Computed values

Crystal	Space group	System	Functional	Remark	Result	observed
NbWMo₂Se₈	Cm, monoclinic	-	r2SCAN+rVV10	-	unit-cell edge length a 26.57 Å; lattice constant b 3.348 Å; lattice constant c 5.798 Å	-
CsS₃	P-1, triclinic	-	GGA-PBEsol	-	volume 29.9 Å3/atom	volume 30.64 Å³/atom (diffraction)
YAgAl(10-10) slab	P-62m, hexagonal	d_slab = 6.2 Å	r2SCAN meta-GGA	-	surface energy σ 1.38 J/m²	-
Pt2SSeTe2	P-3m1	-	r2SCAN+D3(BJ)	-	unit-cell edge length a 3.860 Å; lattice constant c 20.10 Å	-
Ru₂CuCo₂	Cm, monoclinic	-	GAM	-	near-Fermi-level density of states (DOS, window half-width ≈ 0.4 eV) 1.223 states/eV per atom; spin polarization P close to the Fermi level -17.18 %; largest local magnetic moment (spin contribution) 1.819 μ_B	-
BiGaO3	P21/c	(001) surface, 3.8 Å film	GGA-PBEsol	-	ionization energy 5.97 eV	-
KBiO₂(100) slab	C2/c, monoclinic	d_slab = 6.4 Å	HSE06 hybrid DFT	-	surface energy σ 0.41 J/m²	-
LaCuAlSi₂	I-4m2, tetragonal	-	mBEEF	-	near-Fermi-level density of states (DOS, window half-width ≈ 0.2 eV) 0.411 states/eV per atom	-
BeCdZnTe3	P3m1	-	PET-MAD-S 1.6 (machine-learned potential)	without LO-TO splitting	highest optical phonon frequency at Γ 457 cm-1	-
Ta₆TiC₇	R-3m, rhombohedral	nitrogen-on-carbon substitution (site 1 of 4), N doping level: 3.57%	r2SCAN meta-GGA	-	near-Fermi-level density of states (DOS, window half-width ≈ 0.4 eV) 0.294 states/eV per atom	-
La8Al2Ge	C2/m	-	MACE-MPA-0 (machine-learned potential)	-	volume 31.0 Å3/atom	-
WMo2O8	P-3m1	sheet, 1 layer	MS1	doubtful: it includes the strain energy of another functional's geometry	ΔHf -1.92 eV/atom	-
ordered ZnSe₀.₂Te₀.₈(100) slab	I-4m2, tetragonal	d_slab = 4.2 Å	HSE06 hybrid DFT	-	electron affinity χ 3.06 eV	-
NiRhF₆	R-3, rhombohedral	neutral fluorine vacancy, 32-atom supercell	GGA-PBEsol	doubtful: the moment doesn't fit the electron count, so bands are partly filled on this k-mesh	near-Fermi-level density of states (DOS, window half-width ≈ 0.4 eV) 0.693 states/eV per atom; spin polarization P close to the Fermi level -37.49 %; total magnetic moment per cell 10.88 μ_B; largest local magnetic moment (spin contribution) 1.738 μ_B	-
NbMo₂Pt	Ama2, orthorhombic	-	r2SCAN meta-GGA	-	unit-cell edge length a 5.024 Å; lattice constant b 7.161 Å; lattice constant c 7.153 Å; mass density 12.38 g/cm^3; average nearest-neighbour interatomic distance 2.586 Å; closest atom–atom distance 2.512 Å	-
BiInO₃	Pnma, orthorhombic	aluminum-on-indium substitution, 1/8 substitution	HSE06 hybrid DFT	-	unit-cell edge length a 5.966 Å; lattice constant b 8.048 Å; lattice constant c 5.555 Å; average distance from the dopant site to its 6 nearest neighbors 1.984 Å; volume change per atom -2.432 %	-
WAs₂	C2/m, monoclinic	chromium-on-tungsten substitution, 1/12 substitution	PBEsol+DMFT	-	largest paramagnetic-state d-shell local moment at long times 1.986 μ_B; largest instantaneous d-electron local moment 2.682 μ_B	-
W₄MoS₇Se₃	Cm, monoclinic	neutral molybdenum-on-tungsten antisite (site 2 of 4), 30-atom supercell	HSE06 hybrid DFT	-	calculated maximum gap around the Fermi energy 1.589 eV; calculated HOMO-LUMO energy gap ΔEHL 1.589 eV	-
Nb₅Si₃	Fmmm, orthorhombic	iridium-on-niobium substitution (site 1 of 3), 1/20 substitution	GGA-PBEsol	-	substitution energy 0.33 eV	-
Ru₂CuO₆	P4₂/mnm, tetragonal	-	HSE06 hybrid DFT	-	calculated electronic band gap 0.00 eV	-
Rh5Sn	C2/m	(010) surface, 3.9 Å film	vdW-DF-cx	-	near-Fermi-level density of states (DOS, window half-width ≈ 0.2 eV) 2.032 states/eV per atom	-
TaMoSiC₃	P3m1, trigonal	germanium-on-carbon substitution (next to 3 Mo and 1 Ta), 1/12 substitution	GGA-PBEsol	-	substitution energy 0.58 eV	-
TaC	I4/mmm	under -1.6% of biaxial strain in the (001) plane	GGA-PBEsol	-	unit-cell edge length a 3.092 Å; lattice constant c 4.466 Å	-
Y₂Sc₃InN₆	Pmm2, orthorhombic	-	HSE06 hybrid DFT	-	calculated maximum gap around the Fermi energy 1.495 eV; calculated HOMO-LUMO energy gap ΔEHL 1.495 eV	-